DFT results

We ran rev-vdW-DF2 on a two-dimensional crystal of C (No. 166) (3 ML) (remark: doubtful) and found that its work function is 4.45 eV. As measured, C (graphene monolayer, P63/mmc) has a work function of 4.65 eV (monolayer, ultraviolet photoemission spectroscopy). We ran PBE on the (100) surface of SrZrAg2Ga2 (Imm2) (6.4 Å film) and found that its work function is 3.32 eV. When PtAgCuZn(110) (No. 25) (11.2 Å thick layer) is calculated with optB86b-vdW (remark: doubtful: the k-mesh, or the interpolation on it, may be too coarse), the work function is 5.06 eV. We ran r2SCAN on NiAg2Al3(110) (No. 123) (8.4 Å thick layer) and found that its work function is 4.64 eV.